Q: What does DFT-r2SCAN give for SrTa2O6 [P4/mmm]?
A: The lattice constant a is 3.932 Å, the unit-cell edge length c is 7.968 Å, the density is 7.351 g cm⁻³ and the average distance from each atom to its closest neighbor is 2.047 Å.

Q: What does DFT-r2SCAN give for ordered SrTe<sub>0.25</sub>Se<sub>0.75</sub> [R-3m]?
A: The lattice constant a is 4.508 Å, the unit-cell edge length c is 44.29 Å, the density is 4.569 g cm⁻³ and the average distance from each atom to its closest neighbor is 3.174 Å.

Q: What does DFT-r2SCAN give for Ba1 In3 Mg1 [I-4m2] ((001) in-plane biaxial strain of -1%)?
A: The lattice constant a is 4.790 Å, the unit-cell edge length c is 12.68 Å, the density is 5.774 g cm⁻³, the average distance from each atom to its closest neighbor is 3.070 Å, the d<sub>min</sub>(Ba–first shell) is 3.681 Å and the maximum first-shell Ba–neighbour separation r<sub>max</sub> is 3.974 Å.

Q: What does DFT-r2SCAN give for Na2ZnSnTe4 [I-4]?
A: The lattice constant a is 7.216 Å, the unit-cell edge length c is 11.04 Å, the density is 4.280 g cm⁻³ and the average distance from each atom to its closest neighbor is 2.777 Å.

Task: estimate the HSE06+D3 result for N2 O2 Pt1 [R-3m] ((0001) in-plane biaxial strain of +3%).
Answer: lattice constant a 3.215 Å, density 5.921 g cm⁻³, average distance from each atom to its closest neighbor 1.668 Å, d<sub>min</sub>(Pt–first shell) 2.045 Å, maximum first-shell Pt–neighbour separation r<sub>max</sub> 2.045 Å and strain perpendicular to the (0001) plane -2.138 %

Task: estimate the DFT-HSE06 result for BeZn2Te3 [P3m1] (at 1 GPa).
Answer: lattice constant a 4.198 Å, unit-cell edge length c 10.33 Å, density 5.507 g cm⁻³, average distance from each atom to its closest neighbor 2.532 Å, d<sub>min</sub>(Te–first shell) 2.421 Å and maximum first-shell Te–neighbour separation r<sub>max</sub> 2.636 Å

Task: estimate the DFT-r2SCAN result for Hf1 N2 Sc2 [Immm].
Answer: lattice constant a 3.197 Å, cell length b 4.484 Å, unit-cell edge length c 9.723 Å, density 7.063 g cm⁻³ and average distance from each atom to its closest neighbor 2.213 Å

Q: What does DFT-HSE06 give for AcCuF6 [C2/m] (at 10 GPa)?
A: The lattice constant a is 6.023 Å, the cell length b is 6.960 Å, the unit-cell edge length c is 4.600 Å, the density is 7.141 g cm⁻³, the average distance from each atom to its closest neighbor is 1.937 Å and the d<sub>min</sub>(Ac–first shell) is 2.572 Å.

Task: estimate the DFT-r2SCAN result for Mo3AlGa2Sb3 [Fmm2] (-1.6% biaxial strain in the (100) plane).
Answer: lattice constant a 4.921 Å, cell length b 14.44 Å, unit-cell edge length c 8.464 Å, density 9.049 g cm⁻³, average distance from each atom to its closest neighbor 2.738 Å and d<sub>min</sub>(Sb–first shell) 2.726 Å

Q: What does rVV10 give for TiSnS3Se [Pm]?
A: The lattice constant a is 5.775 Å, the cell length b is 3.617 Å, the unit-cell edge length c is 6.511 Å, the density is 4.173 g cm⁻³, the average distance from each atom to its closest neighbor is 2.526 Å and the β angle of the conventional unit cell is 91.00 degrees.

Task: estimate the r²SCAN+D3(BJ) result for Mo2W2Se7S [Cm].
Answer: lattice constant a 26.57 Å, cell length b 3.282 Å, unit-cell edge length c 5.684 Å, density 7.848 g cm⁻³, average distance from each atom to its closest neighbor 2.495 Å and β angle of the conventional unit cell 102.3 degrees

Task: estimate the DFT-r2SCAN result for rocksalt calcia [Fm-3m].
Answer: lattice constant a 4.809 Å, density 3.349 g cm⁻³, average distance from each atom to its closest neighbor 2.405 Å, d<sub>min</sub>(Ca–first shell) 2.405 Å and maximum first-shell Ca–neighbour separation r<sub>max</sub> 2.405 Å
Measurements on it find a = 4.81 Å (powder, X-ray diffraction) and a density of 3.35 g/cm³ (theoretical density).

Task: estimate the r²SCAN+D3(BJ) result for cinnabar (mercury(II) sulfide) ((11-20) in-plane biaxial strain of +1.6%).
Answer: lattice constant a 4.219 Å, unit-cell edge length c 9.702 Å, density 7.854 g cm⁻³, average distance from each atom to its closest neighbor 2.377 Å, d<sub>min</sub>(S–first shell) 2.376 Å and maximum first-shell S–neighbour separation r<sub>max</sub> 2.378 Å
In experiments on unstrained HgS (cinnabar, P3121), a = 4.149, c = 9.495 Å (298 K, X-ray diffraction). In experiments on unstrained HgS (trigonal, red, P3121), the density is 8.1 g/cm³ (293 K).

Q: What does DFT-r2SCAN give for Al1 Ga2 Y6 Zn3 [Immm] (+1.2% axial strain in the [001] direction)?
A: The lattice constant a is 5.045 Å, the cell length b is 7.115 Å, the unit-cell edge length c is 15.34 Å, the density is 5.406 g cm⁻³, the average distance from each atom to its closest neighbor is 3.075 Å and the d<sub>min</sub>(Zn–first shell) is 3.061 Å.

Q: What does r²SCAN+D3(BJ) give for Se6 Sn2 Ti1 [C2/m] (-1.2% axial strain in the [010] direction)?
A: The lattice constant a is 13.94 Å, the cell length b is 3.692 Å, the unit-cell edge length c is 9.077 Å, the density is 5.602 g cm⁻³, the average distance from each atom to its closest neighbor is 2.628 Å and the d<sub>min</sub>(Se–first shell) is 2.582 Å.

Task: estimate the DFT-r2SCAN result for ordered ScTe<sub>0.5</sub>S<sub>0.5</sub> [R3m].
Answer: lattice constant a 3.808 Å, unit-cell edge length c 20.17 Å, density 4.907 g cm⁻³, average distance from each atom to its closest neighbor 2.675 Å, d<sub>min</sub>(S–first shell) 2.564 Å and maximum first-shell S–neighbour separation r<sub>max</sub> 2.624 Å

Task: estimate the DFT-PBEsol result for zinc metavanadate [C2] ((100) in-plane biaxial strain of -1.5%) (remark: doubtful).
Answer: lattice constant a 9.382 Å and maximum first-shell O–neighbour separation r<sub>max</sub> 2.006 Å

Q: What does DFT-r2SCAN give for B1 Ga3 P4 [R3m]?
A: The lattice constant a is 3.705 Å, the unit-cell edge length c is 36.55 Å, the density is 3.942 g cm⁻³, the average distance from each atom to its closest neighbor is 2.209 Å, the d<sub>min</sub>(Ga–first shell) is 2.305 Å and the maximum first-shell Ga–neighbour separation r<sub>max</sub> is 2.352 Å.

Q: What does DFT-r2SCAN give for copper germanium telluride [Imm2]?
A: The lattice constant a is 4.288 Å, the cell length b is 12.65 Å, the unit-cell edge length c is 5.933 Å, the density is 6.013 g cm⁻³, the average distance from each atom to its closest neighbor is 2.566 Å and the d<sub>min</sub>(Ge–first shell) is 2.615 Å.
Experiment gives it a = 4.212 Å (X-ray powder diffraction, on the paper's own axes). Experiment gives Cu2GeTe3 (diamond type) a density of 6.14 g/cm³.

Task: estimate the DFT-r2SCAN result for Ag2 Cu3 Ni1 [P2/m].
Answer: lattice constant a 4.454 Å, cell length b 2.737 Å, unit-cell edge length c 6.553 Å, density 9.741 g cm⁻³, average distance from each atom to its closest neighbor 2.527 Å and β angle of the conventional unit cell 96.99 degrees

Q: What does DFT-r2SCAN give for In3 Rh2 Ru1 [P4/mmm]?
A: The lattice constant a is 3.210 Å, the unit-cell edge length c is 9.558 Å, the density is 10.98 g cm⁻³, the average distance from each atom to its closest neighbor is 2.761 Å and the avg. distance from In to its 8 NNs is 2.773 Å.

Q: What does DFT-r2SCAN give for nickel monosilicide [Pmmn]?
A: The lattice constant a is 2.991 Å, the cell length b is 3.251 Å, the unit-cell edge length c is 4.663 Å, the density is 6.357 g cm⁻³, the average distance from each atom to its closest neighbor is 2.329 Å and the d<sub>min</sub>(Si–first shell) is 2.329 Å.
In the lab, it shows a = 3.021 Å (synchrotron powder XRD, on the paper's own axes). In the lab, NiSi (orthorhombic, Pnma) shows a density of 5.97 g/cm³ (calculated from X-ray lattice constants).

Task: estimate the DFT-r2SCAN result for tiemannite (mercury(II) selenide).
Answer: lattice constant a 6.184 Å, density 7.854 g cm⁻³, average distance from each atom to its closest neighbor 2.678 Å, d<sub>min</sub>(Se–first shell) 2.678 Å and maximum first-shell Se–neighbour separation r<sub>max</sub> 2.678 Å
When it is measured, a = 6.084 Å (zincblende, 298 K) and the density is 8.25 g/cm³ (sphalerite).

Q: What does DFT-r2SCAN give for Mo1 Pt4 V1 [Pmmm]?
A: The lattice constant a is 2.736 Å, the cell length b is 3.897 Å, the unit-cell edge length c is 8.310 Å, the density is 17.38 g cm⁻³, the average distance from each atom to its closest neighbor is 2.711 Å and the avg. distance from Mo to its 12 NNs is 2.757 Å.

Q: What does DFT-r2SCAN give for Ag1 At4 In1 [I-4] ((001) in-plane biaxial strain of +0.8%)?
A: The lattice constant a is 6.727 Å, the unit-cell edge length c is 12.34 Å, the density is 6.322 g cm⁻³, the average distance from each atom to its closest neighbor is 2.863 Å, the d<sub>min</sub>(In–first shell) is 2.850 Å and the maximum first-shell In–neighbour separation r<sub>max</sub> is 2.850 Å.

Task: estimate the DFT-r2SCAN result for cadmium tin diarsenide [P-4m2] ((001) in-plane biaxial strain of +2.4%).
Answer: lattice constant a 4.381 Å, unit-cell edge length c 6.030 Å, density 5.466 g cm⁻³, average distance from each atom to its closest neighbor 2.653 Å, d<sub>min</sub>(Sn–first shell) 2.671 Å and maximum first-shell Sn–neighbour separation r<sub>max</sub> 2.671 Å
Experimentally, unstrained CdSnAs2 (I-42d) has a density of 5.66 g/cm³ (298 K, pycnometry).

Q: What does r²SCAN+rVV10 give for Ge3 Se2 Sn3 Te4 [Cm] (at p = 1.5 GPa)?
A: The lattice constant a is 21.81 Å, the cell length b is 4.203 Å, the unit-cell edge length c is 7.508 Å, the density is 6.338 g cm⁻³, the average distance from each atom to its closest neighbor is 2.839 Å and the d<sub>min</sub>(Ge–first shell) is 2.822 Å.

Task: estimate the DFT-PBEsol result for Pd2 Sn1 Sr1 [C2/m].
Answer: lattice constant a 7.939 Å, cell length b 4.584 Å, unit-cell edge length c 5.773 Å, density 7.464 g cm⁻³, average distance from each atom to its closest neighbor 2.778 Å and avg. distance from Sr to its 14 NNs 3.456 Å

Q: What does DFT-r2SCAN give for As2 Bi1 Cd2 Sb1 Sn2 [C2] (at p = 1 GPa)?
A: The lattice constant a is 14.10 Å, the cell length b is 6.248 Å, the unit-cell edge length c is 6.419 Å, the density is 6.212 g cm⁻³, the average distance from each atom to its closest neighbor is 2.691 Å and the d<sub>min</sub>(Sn–first shell) is 2.652 Å.

Q: What does HSE06+D3 give for Hf1 Pt1 S4 [P-3m1] ((0001) in-plane biaxial strain of +2%)?
A: The lattice constant a is 3.636 Å, the unit-cell edge length c is 11.10 Å, the density is 6.557 g cm⁻³, the average distance from each atom to its closest neighbor is 2.466 Å, the d<sub>min</sub>(Pt–first shell) is 2.395 Å and the maximum first-shell Pt–neighbour separation r<sub>max</sub> is 2.395 Å.

Task: estimate the DFT-PBEsol result for Cd1 Pb3 S6 Sn2 [Pm] (at p = 3 GPa).
Answer: lattice constant a 5.730 Å, cell length b 3.993 Å, unit-cell edge length c 12.07 Å, density 6.999 g cm⁻³, average distance from each atom to its closest neighbor 2.777 Å and d<sub>min</sub>(Sn–first shell) 2.737 Å

Task: estimate the DFT-r2SCAN result for fcc Ir [Fm-3m].
Answer: lattice constant a 3.845 Å, density 22.46 g cm⁻³, average distance from each atom to its closest neighbor 2.719 Å, d<sub>min</sub>(Ir–first shell) 2.719 Å and maximum first-shell Ir–neighbour separation r<sub>max</sub> 2.719 Å
In experiments on Ir (Fm-3m), a = 3.839 Å (fcc, synthetic) and the density is 22.65 g/cm³ (native iridium).